DFT results

Ba3NiRu2Ir3As6 (F222) by r²SCAN => density 8.814 g/cm³, mean distance to the nearest neighbour 2.621 Å, lattice constant a 5.813 Å, lattice constant b 12.78 Å, lattice constant c 17.23 Å, mean distance from Ru to its 4 nearest neighbours 2.435 Å
CsCl-type ScCo(110) surface, 8.7 Å film by PBEsol+DMFT => largest lasting moment of a d shell in the paramagnet 0.627 μB, largest instantaneous moment of a d shell 1.565 μB, mass enhancement of the quasiparticles 1.665
Ba2AgZn3Sn4 (P-4m2), Sn_{i}^× center, 30-atom cell by HSE06 => density of states within about 0.4 eV of the Fermi level 0.225 states/eV per atom
Ruddlesden-Popper Ba2ZrO4 (I4/mmm), Lu_{Ba} center, 1 in 10 by r²SCAN => substitution energy 1.29 eV
w-InN(10-10) surface, 6.1 Å film by r²SCAN => electron affinity 4.49 eV [experimental value: InN (P63mc): electron affinity = 5.8 eV]
SrLaCuTe3(010) surface (P2_1/m), 8.7 Å film by vdW-DF-cx => calculated smallest direct gap 1.337 eV
MgTe (F-43m), Si_{Te} center, 1 in 16 by r²SCAN => calculated widest gap near the Fermi level 1.986 eV, calculated gap between filled and empty levels 0.000 eV [experimental value: undoped MgTe (F-43m): band gap = 3.6 eV]
CdZn4S3Te2 (Imm2), (010) surface, 8.1 Å film by HISS+SOC (remark: doubtful: it includes the strain energy of another functional's geometry) => surface energy 0.34 J/m²
W4Rh5Zn(110) surface (P4/mmm), 7.8 Å film by r²SCAN => mean distance to the nearest neighbour 2.610 Å, distance between the film's outermost nuclei 6.323 Å, shortest distance between two atoms 2.554 Å
YZnPS, P_{S}^× center in a sheet, 32-atom cell, from the pure elements by GAM => defect formation energy 3.20 eV
Sc6CoNiIn4 (I4/mmm) by MACE-MPA-0 (machine-learned potential) => transverse speed of sound in a polycrystal 2.525 km/s, elastic Debye temperature 307.7 K
Fe2Co5 (C2/m) by PBEsol => lattice constant a 4.248 Å, lattice constant b 2.449 Å, lattice constant c 14.18 Å, density 9.197 g/cm³, mean distance to the nearest neighbour 2.449 Å, mean distance from Fe to its 12 nearest neighbours 2.467 Å